Simulation summary

With PET-OMat-S (machine-learned potential), we obtain for Hf2InGe in P4/mmm (remark: without LO-TO splitting) a maximum zone-center phonon frequency (no LO-TO splitting) of 202 1/cm.
Calculations on Au6In in R-3 (at 5 GPa) with PET-MAD-S 1.6 (machine-learned potential) yield a volume of 17.6 Å³/atom.
With HSE06+D3, we obtain for ε-TeI4 (-2.4% biaxial strain in the (001) plane) (remark: doubtful: the step to a band edge, which was taken from another method's bands, may not hold here) a calculated minimum vertical band gap of 2.433 eV.
Calculations on tetragonal magnesium zirconium nickel germanide Mg2ZrNi4Ge in No. 123 with PBEsol yield a volume of 13.7 Å³/atom.
With r2SCAN+D3(BJ), we obtain for orthorhombic As2S3 in No. 62 a volume of 21.8 Å³/atom. In experiments on As2S3 (P21/c), the volume is 23.38 Å³/atom (diffraction).
With rSCAN, we obtain for KAg2PCl6 in R3 a calculated minimum vertical band gap of 2.960 eV.
With mBEEF, we obtain for cubic rubidium cobalt hydride Rb3CoH6 in No. 225 a formation energy per atom of -0.28 eV/atom.
Calculations on tetragonal Cs2PbF2Cl4 in No. 139 with PBEsol+D3 yield a formation energy per atom of -1.97 eV/atom.